Calculated properties

| formula | symmetry | system | method | remark | result | measured |
|---|---|---|---|---|---|---|
| La2Ag3AlSn4 | P-4m2, no. 115 | - | DFT-PBEsol | - | volume per atom 23.8 Å³/atom | - |
| Co5Pd | P-3m1, no. 164 | - | PET-OMat-S (machine-learned potential) | - | isotropic shear modulus μ (Hill approximation) 90.98 GPa; Hill-averaged Young's modulus 233.2 GPa; C11 333.8 GPa; C12 122.6 GPa; C13 86.81 GPa; C33 340.0 GPa | - |
| FeRh3Ni3 | I4mm, no. 107 | keeping the FeCo3Ni3 lattice | DFT-HSE06 | - | calculated band gap 0.00 eV | - |
| sulfuric anhydride | P-42_1c, no. 114 | P = 3 GPa | LC-ωPBE | - | calculated minimum direct band gap 13.59 eV | - |
| 1T-hafnium disulphide | P-3m1, no. 164 | - | optB88-vdW | - | K0 41 GPa | bulk modulus = 31.9 GPa |
| TiPdNiAl | P-6m2, no. 187 | (10-10) in-plane biaxial strain of +2%, no out-of-plane cell relaxation | vdW-DF2 | - | electronic density of states near the Fermi level (within about 0.2 eV) 0.822 states/eV per atom | - |
| CrCo4Al3 | P4/mmm, no. 123 | - | DFT-r2SCAN | - | electronic density of states near the Fermi level (within about 0.2 eV) 0.413 states/eV per atom; spin polarisation in the vicinity of the Fermi level 57.37 %; maximum local spin moment 1.642 μB | - |
| Ga4Se3S | P63mc | +2.4% uniaxial strain along [1-100], other dimensions held | r²SCAN+D3(BJ) | - | harmonic average of the effective mass of holes over crystal directions 0.354 mₑ; strain energy 4.158 meV atom⁻¹; applied uniaxial stress (σ > 0 for tension) 2.446 GPa | - |
| C6H8N10O10 | P-1 | at 6 GPa | MACE-MPA-0+D3(BJ) (machine-learned potential) | - | volume per atom 8.6 Å³/atom | C6H8N10O10 (P-1) at ambient pressure: volume = 10.11 Å³/atom (173 K, diffraction) |
| SnClI | Pnma, no. 62 | - | HSE06@PBE | - | calculated minimum direct band gap 3.124 eV | - |
| carbon oxysulfide | R3m, no. 160 | - | r²SCAN+rVV10 | - | conduction-band effective mass 1.54 mₑ | - |
| CaAgAsS4 | I-4 | I-4 order with 78% unlike pairs | DFT-HSE06 | doubtful: the cells may differ in a second way, such as a distortion that only some of them made, so their differences needn't come from the stated change | E_rel (reference: I-4 ordering, 100% unlike pairs) -10.22 meV atom⁻¹ | - |
| BaSrSi4 | P2/m | - | SevenNet-0 (machine-learned potential) | without LO-TO splitting | highest optical phonon frequency at Γ 298 cm⁻¹ | - |
| RuCu2O2F4 | C2/m, no. 12 | - | DFT-PBEsol | - | density 4.528 g/cm^3; ⟨dNN⟩ 1.860 angstrom; a-axis lattice constant 10.16 angstrom; lattice constant b 5.358 angstrom; c-axis lattice parameter 5.106 angstrom; conventional unit-cell parameter β 117.5 deg | - |
| FeCo10Ni | Pmm2 | at 10 GPa | HSEsol | - | magnetization M 1.81 Bohr magnetons per atom | - |
| Li7Cu | Pmmm, no. 47 | - | DFT-PBEsol | - | volume per atom 17.5 Å³/atom | - |
| Pt7Cu | Fm-3m, no. 225 | P = 5 GPa | DFT-r2SCAN | - | volume per atom 14.6 Å³/atom | Pt7Cu (Fm-3m) at ambient pressure: volume = 14.77 Å³/atom (diffraction) |
| Hf6GaN | R-3 | - | MACE-MPA-0 (machine-learned potential) | - | lowest optical phonon frequency at Γ (imaginary shown as negative) 37.45 cm⁻¹ | - |
| YLuC3N6 | Cm, no. 8 | keeping the YScC3N6 lattice | DFT-HSE06 | - | calculated minimum direct band gap 3.874 eV; median energy of optical transitions 8.418 eV | - |
| PdAgGa2 | P4/mmm, no. 123 | keeping the PdCuGa2 lattice | DFT-HSE06 | - | calculated band gap 0.00 eV | - |
| Sc2In4Te3S5 | Pm, no. 6 | [100]–[010] shear strain: +0.75% | vdW-DF2 | - | electronic density of states near the Fermi level (within about 0.4 eV) 0.326 states/eV per atom | - |
| MoAg2 | Immm, no. 71 | - | SevenNet-0 (machine-learned potential) | - | volume per atom 16.8 Å³/atom | - |
| C13H9NSe | P212121 | at 2 GPa | rVV10 | - | volume per atom 9.4 Å³/atom | C13H9NSe (P212121) at ambient pressure: volume = 10.91 Å³/atom (163 K, diffraction) |
| C10H6B2F4N4 | C2/m, no. 12 | P = 4 GPa | HISS | - | calculated band gap 5.05 eV | - |
| CsAuSe2 | P4/mbm, no. 127 | P = 1 GPa | DFT-PBEsol | - | conduction-band effective mass 0.50 mₑ | - |
| CuAg3Au3In3 | P3m1, no. 156 | - | v2-sregTM | - | electronic density of states near the Fermi level (within about 0.2 eV) 0.350 states/eV per atom | - |
| C2H7N3O2 | P-1, no. 2 | - | PBEsol+D3 | - | calculated minimum direct band gap 3.818 eV | - |
| rhombohedral perovskite lanthanum gallium oxide | - | P = 4.5 GPa | HSE06+BSE | - | n at 589 nm including e–h interaction 2.169 | - |
| Pd2CuSn | Fm-3m, no. 225 | P = 4 GPa | optB88-vdW | - | electronic density of states near the Fermi level (within about 0.2 eV) 0.384 states/eV per atom; ⟨vF⟩ 9.182 10⁵ m/s | - |
| SnMnCrO6 | P312 | - | DFT-r2SCAN | - | density 5.835 g/cm^3; ⟨dNN⟩ 1.909 angstrom; a-axis lattice constant 4.889 angstrom; c-axis lattice parameter 4.421 angstrom; mean bond length between the Sn site and its 6 nearest neighbours 2.083 angstrom | - |
| CdPb4Se5 | I4/mmm, no. 139 | (110) in-plane biaxial strain of +2%, no out-of-plane cell relaxation | DD-PBE0 | - | calculated band gap 0.73 eV | - |
| HfNb2Cr2N5 | Imm2 | - | DFT-r2SCAN | doubtful: it includes the strain energy of another functional's geometry | formation energy from the elements -1.14 eV/atom | - |